Computed values

formula  space group  method  ΔEf [eV/atom]  experimental value
Ni5Al6  Cmcm, no. 63  r2SCAN  -0.66  -
Y5GaTe5  C2/m, no. 12  r2SCAN+rVV10  -1.50  -
AgGe23O47  Pm, no. 6  r2SCAN  -1.72  -
LiZnGeO2(BO3)  Pbam  r2SCAN  -2.10  -
CsCr6Te8  P-3, no. 147  r2SCAN  -0.53  -
tungsten disulphide  P-62c, no. 190  r2SCAN+D4  -0.91  WS2 (P63/mmc): formation enthalpy -259.4 kJ/mol, or -0.8962 eV/atom (thermochemical tables)
Ac3GaO  Pm-3m, no. 221  r2SCAN  -1.30  -
Sr2GeNbO6  Fm-3m  r2SCAN  -2.73  -
Hf9C8O2  R-3m, no. 166  r2SCAN+rVV10  -1.50  -
HfSb2O7  C2/c, no. 15  r2SCAN  -2.11  -
Ba4Sn2O  P21/m  r2SCAN+rVV10  -1.33  -
Li2MgZr2N4  R-3m, no. 166  r2SCAN  -1.44  -
Sr12AuTa7O32  P1, no. 1  HSE06  -2.82  -
Mo13N24  P-6m2  r2SCAN+rVV10  -0.50  -
NaLiNdCuOSeS  Pmmn, no. 59  r2SCAN+rVV10  -1.77  -
CsNaAl2Te2S2  P-1  r2SCAN+rVV10  -1.16  -
MnCo3Si6  Immm, no. 71  r2SCAN  -0.36  -
iridium  Cm, no. 8  r2SCAN  0.34  -
NaNi2SnTe2  P6_3/mmc, no. 194  r2SCAN  -0.26  -
B3AsP2  P3m1, no. 156  r2SCAN+rVV10  -0.34  -
Mg31Ti8SnN32  P1, no. 1  r2SCANh  -1.14  -
Sm3Ge6N11  P4bm, no. 100  r2SCAN  -0.68  -
Hf3TaFe4Sn4  P-43m  r2SCAN  -0.10  -
PbCd16Ge15N32  P1, no. 1  r2SCANh  -0.06  -